Calculated properties

We ran PBEsol on Sn5Ge3Si4 (space group P3m1) (-3% uniaxial strain along [1-100]) and found that its unit-cell parameter a is 4.101 Å, its c-axis lattice parameter is 20.98 Å, its crystallographic density D$_x$ is 4.905 g/cm^3, its mean nearest-neighbor separation is 2.504 Å, its minimum first-shell coordination distance d$_{min}$ of Ge is 2.429 Å and its maximum first-shell bond length around germanium is 2.646 Å.
When a two-dimensional structure of GeSSe is calculated with PBEsol, the unit-cell parameter a is 3.483 Å, the mean nearest-neighbor separation is 2.464 Å, the thickness between the outermost atoms is 2.893 Å, the minimum first-shell coordination distance d$_{min}$ of S is 2.435 Å and the maximum first-shell bond length around sulfur is 2.435 Å.
When MnO$_2$ (space group P4$_2$nm) is calculated with PBE, the unit-cell parameter a is 4.438 Å, the c-axis lattice parameter is 2.870 Å, the crystallographic density D$_x$ is 5.107 g/cm^3, the mean nearest-neighbor separation is 1.870 Å, the minimum first-shell coordination distance d$_{min}$ of Mn is 1.870 Å and the maximum first-shell bond length around manganese is 1.917 Å. In the lab, MnO2 (rutile, P42/mnm) shows a density of 5.026 g/cm³.
We ran r2SCAN on RuPd$_2$Ni$_3$Si$_3$ (space group Amm2) and found that its unit-cell parameter a is 3.619 Å, its unit cell dimension b is 10.03 Å, its c-axis lattice parameter is 6.101 Å, its crystallographic density D$_x$ is 8.615 g/cm^3 and its mean nearest-neighbor separation is 2.325 Å.
When Eu$_2$Cd$_2$SiP (space group Pmmn) is calculated with PBE+U, the unit-cell parameter a is 4.257 Å, the unit cell dimension b is 14.80 Å and the c-axis lattice parameter is 9.608 Å.
We ran PBEsol on W$_2$Rh$_2$C (space group R$\bar{3}$m) (-1.5% biaxial strain in the (0001) plane) and found that its unit-cell parameter a is 2.800 Å, its c-axis lattice parameter is 27.85 Å, its crystallographic density D$_x$ is 15.42 g/cm^3, its mean nearest-neighbor separation is 2.340 Å, its minimum first-shell coordination distance d$_{min}$ of C is 2.122 Å and its maximum first-shell bond length around carbon is 2.122 Å.
When TiSiO$_4$ (space group C2) is calculated with r2SCAN, the unit-cell parameter a is 9.140 Å, the unit cell dimension b is 5.084 Å, the c-axis lattice parameter is 9.051 Å, the crystallographic density D$_x$ is 2.213 g/cm^3, the mean nearest-neighbor separation is 1.693 Å and the conventional unit cell angle β is 92.94 °.
When AgIn (space group P$\bar{6}$m2) (+3% biaxial strain in the (0001) plane) is calculated with PBEsol, the unit-cell parameter a is 3.260 Å, the c-axis lattice parameter is 4.469 Å, the crystallographic density D$_x$ is 8.992 g/cm^3, the mean nearest-neighbor separation is 2.921 Å, the minimum first-shell coordination distance d$_{min}$ of In is 2.921 Å and the maximum first-shell bond length around indium is 3.260 Å.
We ran PBEsol on La$_2$CrNiO$_6$ (space group R$\bar{3}$) and found that its unit-cell parameter a is 5.492 Å, its c-axis lattice parameter is 13.05 Å, its crystallographic density D$_x$ is 7.082 g/cm^3 and its mean nearest-neighbor separation is 2.018 Å.
When LiFeAs$_2$O$_7$ (space group C2) is calculated with PBE+U, the unit-cell parameter a is 6.787 Å, the unit cell dimension b is 8.433 Å, the c-axis lattice parameter is 4.824 Å and the conventional unit cell angle β is 104.3 °.
We ran r2SCAN on Na$_2$Cu$_4$S$_3$ (space group C2/m) and found that its unit-cell parameter a is 15.96 Å, its unit cell dimension b is 3.798 Å, its c-axis lattice parameter is 10.20 Å, its crystallographic density D$_x$ is 4.478 g/cm^3, its mean nearest-neighbor separation is 2.402 Å and its conventional unit cell angle β is 107.9 °. Measurements on Na2Cu4S3 (C2/m) find a = 15.63, b = 3.86, c = 10.33 Å (diffraction, on the paper's own axes) and a density of 4.45 g/cm³ (Ag4K2S3 type, single crystal, directly measured density).
We ran PBEsol on SnPbGe2 (space group P-4m2) and found that its unit-cell parameter a is 4.394 Å, its c-axis lattice parameter is 6.219 Å, its crystallographic density D$_x$ is 6.515 g/cm^3 and its mean nearest-neighbor separation is 2.678 Å.
We ran PBE on ordered Co$_2$Hf$_{0.5}$Zr$_{0.5}$Si$_2$ (space group C2/m) and found that its unit-cell parameter a is 10.33 Å, its unit cell dimension b is 3.735 Å, its c-axis lattice parameter is 7.471 Å, its crystallographic density D$_x$ is 7.632 g/cm^3, its mean nearest-neighbor separation is 2.367 Å and its conventional unit cell angle β is 111.2 °.
We ran PBE+U on K2MnNiO3 (space group P212121) and found that its unit-cell parameter a is 6.489 Å, its unit cell dimension b is 6.559 Å and its c-axis lattice parameter is 10.63 Å.
We ran PBEsol on Mg3HgSTe3 (space group Pmm2) and found that its unit-cell parameter a is 4.452 Å, its unit cell dimension b is 8.957 Å, its c-axis lattice parameter is 6.184 Å, its crystallographic density D$_x$ is 4.635 g/cm^3, its mean nearest-neighbor separation is 2.628 Å and its minimum first-shell coordination distance d$_{min}$ of S is 2.445 Å.
We ran PBE+U on Ti$_2$CrNiO$_6$ (space group R3) and found that its unit-cell parameter a is 5.086 Å and its c-axis lattice parameter is 14.05 Å.
When SnGe3 (space group P63mc) (-1% biaxial strain in the (0001) plane) is calculated with PBEsol, the unit-cell parameter a is 4.125 Å, the c-axis lattice parameter is 13.73 Å, the crystallographic density D$_x$ is 5.524 g/cm^3, the mean nearest-neighbor separation is 2.505 Å, the minimum first-shell coordination distance d$_{min}$ of Sn is 2.581 Å and the maximum first-shell bond length around tin is 2.637 Å.
We ran PBE on Pb$_3$Ti$_2$SnO$_9$ (space group Cm) (+1.5% biaxial strain in the (001) plane) and found that its unit-cell parameter a is 11.38 Å, its unit cell dimension b is 5.554 Å, its c-axis lattice parameter is 7.275 Å, its crystallographic density D$_x$ is 7.259 g/cm^3, its mean nearest-neighbor separation is 2.024 Å and its minimum first-shell coordination distance d$_{min}$ of O is 1.729 Å.
We ran PBE on ordered Zr$_{0.75}$Ti$_{0.25}$N (space group P4/mmm) (+0.75% biaxial strain in the (001) plane) and found that its unit-cell parameter a is 3.228 Å, its c-axis lattice parameter is 9.000 Å, its crystallographic density D$_x$ is 6.686 g/cm^3, its mean nearest-neighbor separation is 2.206 Å, its minimum first-shell coordination distance d$_{min}$ of N is 2.176 Å and its maximum first-shell bond length around nitrogen is 2.324 Å.
When rutile TiO2 (space group P42/mnm) (+2% uniaxial strain along [001]) is calculated with PBE, the unit-cell parameter a is 4.615 Å, the c-axis lattice parameter is 3.027 Å, the crystallographic density D$_x$ is 4.115 g/cm^3, the mean nearest-neighbor separation is 1.977 Å, the minimum first-shell coordination distance d$_{min}$ of Ti is 1.977 Å and the maximum first-shell bond length around titanium is 1.992 Å. Experiment gives unstrained TiO2 (rutile, P42/mnm) a = 4.584, c = 2.953 Å and a density of 4.25 g/cm³.
We ran PBE on InAlO$_3$ (space group R3m) and found that its unit-cell parameter a is 3.276 Å, its c-axis lattice parameter is 18.15 Å, its crystallographic density D$_x$ is 5.603 g/cm^3, its mean nearest-neighbor separation is 1.957 Å, its minimum first-shell coordination distance d$_{min}$ of Al is 1.892 Å and its maximum first-shell bond length around aluminum is 1.912 Å.
When Ta$_3$As$_5$ (space group Pmmm) (at 12 GPa) is calculated with r2SCAN, the unit-cell parameter a is 3.194 Å, the unit cell dimension b is 4.380 Å, the c-axis lattice parameter is 9.099 Å, the crystallographic density D$_x$ is 11.97 g/cm^3, the mean nearest-neighbor separation is 2.672 Å and the minimum first-shell coordination distance d$_{min}$ of Ta is 2.603 Å.
We ran PBE on Ta2NbAsO10 (space group Amm2) (+3% biaxial strain in the (001) plane) and found that its unit-cell parameter a is 7.234 Å, its unit cell dimension b is 7.245 Å, its c-axis lattice parameter is 9.106 Å, its crystallographic density D$_x$ is 4.800 g/cm^3, its mean nearest-neighbor separation is 1.830 Å and its minimum first-shell coordination distance d$_{min}$ of O is 1.726 Å.
We ran rev-vdW-DF2 on VMoO$_5$ (space group P4/n) (+2.4% biaxial strain in the (001) plane) and found that its unit-cell parameter a is 6.752 Å, its c-axis lattice parameter is 4.174 Å, its crystallographic density D$_x$ is 3.960 g/cm^3, its mean nearest-neighbor separation is 1.738 Å, its minimum first-shell coordination distance d$_{min}$ of V is 1.622 Å and its maximum first-shell bond length around vanadium is 1.622 Å. In experiments on unstrained VMoO5 (P4/n), a = 6.608 Å.
We ran PBE on MgZn$_5$S$_6$ (space group Cm) (at 6 GPa) and found that its unit-cell parameter a is 14.01 Å, its unit cell dimension b is 3.776 Å, its c-axis lattice parameter is 9.015 Å, its crystallographic density D$_x$ is 3.930 g/cm^3, its mean nearest-neighbor separation is 2.305 Å and its minimum first-shell coordination distance d$_{min}$ of Mg is 2.363 Å.
When alpha-Si$_3$N$_4$ (-1.5% uniaxial strain along [0001]) is calculated with PBEsol, the unit-cell parameter a is 7.801 Å, the c-axis lattice parameter is 5.550 Å, the crystallographic density D$_x$ is 3.186 g/cm^3, the mean nearest-neighbor separation is 1.727 Å, the minimum first-shell coordination distance d$_{min}$ of Si is 1.719 Å and the maximum first-shell bond length around silicon is 1.746 Å. Experimentally, unstrained Si3N4 (α, P31c) has a = 7.748 Å (X-ray diffraction) and a density of 3.184 g/cm³ (calculated from lattice constants).
When ZrTiSn2Te8 (space group P2/m) (-0.8% biaxial strain in the (100) plane) is calculated with PBE+D3(BJ), the unit-cell parameter a is 7.343 Å, the unit cell dimension b is 3.829 Å, the c-axis lattice parameter is 12.40 Å, the crystallographic density D$_x$ is 6.661 g/cm^3, the mean nearest-neighbor separation is 2.840 Å and the minimum first-shell coordination distance d$_{min}$ of Ti is 2.745 Å.
We ran rVV10 on Zr2Si4C5 (space group R-3m) and found that its unit-cell parameter a is 3.153 Å, its c-axis lattice parameter is 46.66 Å, its crystallographic density D$_x$ is 4.401 g/cm^3 and its mean nearest-neighbor separation is 2.013 Å.
When ordered Sn$_{0.375}$Ge$_{0.625}$ (space group P3m1) (+0.5% biaxial strain in the (0001) plane) is calculated with PBEsol, the unit-cell parameter a is 4.262 Å, the c-axis lattice parameter is 13.88 Å, the crystallographic density D$_x$ is 5.470 g/cm^3, the mean nearest-neighbor separation is 2.550 Å, the minimum first-shell coordination distance d$_{min}$ of Ge is 2.461 Å and the maximum first-shell bond length around germanium is 2.634 Å.
We ran PBEsol on YGaAlN$_3$ (space group Cc) and found that its unit-cell parameter a is 10.18 Å, its unit cell dimension b is 5.809 Å, its c-axis lattice parameter is 5.163 Å, its crystallographic density D$_x$ is 4.952 g/cm^3 and its mean nearest-neighbor separation is 1.957 Å.
When ordered TaMoS$_{3.5}$Se$_{0.5}$ (space group P3m1) is calculated with PBE+D3(BJ), the unit-cell parameter a is 3.243 Å, the c-axis lattice parameter is 24.19 Å, the crystallographic density D$_x$ is 6.460 g/cm^3, the mean nearest-neighbor separation is 2.444 Å, the minimum first-shell coordination distance d$_{min}$ of Se is 2.529 Å and the maximum first-shell bond length around selenium is 2.529 Å.
When perovskite-type RbNbO$_3$ (space group Amm2) (+1.2% uniaxial strain along [001]) is calculated with PBEsol, the unit-cell parameter a is 3.971 Å, the unit cell dimension b is 5.801 Å, the c-axis lattice parameter is 5.890 Å, the crystallographic density D$_x$ is 5.541 g/cm^3, the maximum first-shell bond length around oxygen is 2.001 Å and the strain averaged over the two transverse directions is -0.105 %. Measurements on RbNbO3 (Amm2) find a = 3.991, b = 5.822, c = 5.864 Å (300 K, diffraction, on the paper's own axes).